First-principles data

| Formula | Space group | Theory | Remark | Volume [Å³/atom] | experiment |
|---|---|---|---|---|---|
| Bi2SrO6 | P-31m | PET-OMAD-S (machine-learned potential) | - | 16 | volume 15.77 Å³/atom (diffraction) |
| Na2HCl | P4/mmm | rVV10 | - | 20 | - |
| GaCoV2 | Ama2 | r²SCAN | - | 12 | - |
| LaNi2SiN | Cmcm | MACE-MPA-0 (machine-learned potential) | - | 14 | - |
| Zn4IrCr | C2/m | PBEsol | not the ground state | 13 | - |
| ZnPdRuMg2 | Imm2 | MACE-MPA-0 (machine-learned potential) | doubtful: it relaxed to a cell whose proportions differ from the given one's by over 8% | 18 | - |
| RuNi3Co4 | P2/m | PBEsol | - | 11 | - |
| RhIrMnTa | I-4m2 | PET-OMat-S (machine-learned potential) | doubtful: it relaxed to a cell whose proportions differ from the given one's by over 8% | 15 | - |